Within PBEsol, Sc3Zn in Pm-3m is found to have an atomic volume of 20.4 A^3/atom. Within PBEsol, Ga₂In₅PAs₆ in No. 160 ((0001) biaxial strain, ε = -1.5%) is found to have an atomic volume of 25.7 A^3/atom. Within PBE, InGaPSb in No. 160 is found to have an atomic volume of 28.5 A^3/atom. ReMoSe₃Te in No. 156 was studied in rev-vdW-DF2, where its atomic volume equals 21.8 A^3/atom. palladium nickel platinum silicide (PdNi₃Pt₂Si₂) in No. 6 was studied in PBE, where its atomic volume equals 13.0 A^3/atom. Within r2SCAN+D3(BJ), Ca2TlTaO6 in P4/mmm is found to have an atomic volume of 14.0 A^3/atom. the In-Au-Sn compound In₃AuSn in No. 8 was studied in PET-OMat-S (machine-learned potential) (remark: doubtful), where its atomic volume equals 26.4 A^3/atom. Within PBE, ordered Ta₀.₄Nb₀.₆N in No. 166 (P = 20 GPa) is found to have an atomic volume of 10.2 A^3/atom. Within PET-OMat-S (machine-learned potential), cesium mercury bromide (CsHgBr₃) in No. 221 is found to have an atomic volume of 36.8 A^3/atom. When it is measured, the volume is 38.42 Å³/atom (diffraction). Within PBEsol, body-centered cubic elemental tantalum is found to have an atomic volume of 17.7 A^3/atom. Experimentally, Ta (Im-3m) has a volume of 18.06 Å³/atom (diffraction). Within PBEsol, Ti2NbCo4Al5 in Pm is found to have an atomic volume of 13.4 A^3/atom. calcium magnesium antimonide (CaMg₂Sb₂) in No. 164 (ε_[112̄0] = +0.5%, uniaxial) was studied in PBE, where its atomic volume equals 28.9 A^3/atom. As measured, unstrained CaMg2Sb2 (P-3m1) has a volume of 28.51 Å³/atom (diffraction). the Fe-Co-Ni compound Fe₄Co₃Ni in No. 65 (ε_[010] = -1.5%, uniaxial) was studied in SevenNet-0 (machine-learned potential) (remark: doubtful: it relaxed to a cell whose proportions differ from the given one's by over 8%), where its atomic volume equals 11.5 A^3/atom. yttrium palladium borocarbide (YPd₂B₂C) in No. 139 was studied in PET-OMat-S (machine-learned potential), where its atomic volume equals 12.8 A^3/atom. Within rigid-ion Morse (force field), tin(IV) oxide (SnO₂) in No. 61 is found to have an atomic volume of 12.4 A^3/atom. Experiment gives SnO2 (P42/mnm) a volume of 11.91 Å³/atom (diffraction). Within r2SCAN, alpha-quartz silicon(IV) oxide ((0001) biaxial strain, ε = +2.4%) is found to have an atomic volume of 13.2 A^3/atom. In experiments on unstrained SiO2 (P3221), the volume is 12.56 Å³/atom (diffraction). antifluorite diberyllium carbide ((110) biaxial strain, ε = +1.6%) was studied in SevenNet-l3i5 (machine-learned potential), where its atomic volume equals 6.9 A^3/atom. In experiments on unstrained Be2C (Fm-3m), the volume is 6.77 Å³/atom (diffraction). Zr₂NCl in No. 187 ((0001) biaxial strain, ε = +1.2%) was studied in PBE, where its atomic volume equals 15.5 A^3/atom. Within PBEsol, ZrNbN2 in P3m1 is found to have an atomic volume of 11.1 A^3/atom. the Fe-Ni compound Fe₂Ni in No. 164 was studied in PBEsol, where its atomic volume equals 11.0 A^3/atom. Within SevenNet-0 (machine-learned potential), SnPbHf2O6 in Amm2 is found to have an atomic volume of 14.5 A^3/atom. Mg₃SbBi in No. 156 ((0001) biaxial strain, ε = +1.6%) was studied in MACE-MPA-0 (machine-learned potential), where its atomic volume equals 28.6 A^3/atom. Within PBE, GdCuSn in P63mc (+2% uniaxial strain along [1-100]) is found to have an atomic volume of 22.5 A^3/atom. NiPdGeSi in No. 6 was studied in SevenNet-l3i5 (machine-learned potential), where its atomic volume equals 14.4 A^3/atom. yttrium lutetium tantalum oxide (YLuTa₂O₈) in No. 5 ((001) biaxial strain, ε = +1.2%) was studied in r2SCAN, where its atomic volume equals 12.3 A^3/atom. Within PET-OMAD-S (machine-learned potential), TiVGe4 in F222 is found to have an atomic volume of 14.9 A^3/atom. NbSiC2 in P63mc was studied in PBEsol, where its atomic volume equals 12.1 A^3/atom. ZnSiN2 in P3m1 was studied in revPBE+D3(BJ), where its atomic volume equals 10.4 A^3/atom. Within PBE, magnesium cadmium cobalt oxide (MgCdCo₄O₆) in No. 156 is found to have an atomic volume of 12.6 A^3/atom. Within PBEsol, actinium dihydride (AcH₂) in No. 225 (ε_[111] = -1.5%, uniaxial) is found to have an atomic volume of 16.4 A^3/atom. Within PBEsol, Ti8CN3 in P2/m (at 9 GPa) is found to have an atomic volume of 11.8 A^3/atom. AgInSe2 in R-3m (+1.6% uniaxial strain along [1-100]) was studied in PBEsol, where its atomic volume equals 21.8 A^3/atom. In experiments on unstrained AgInSe2 (I-42d), the volume is 27.00 Å³/atom (diffraction).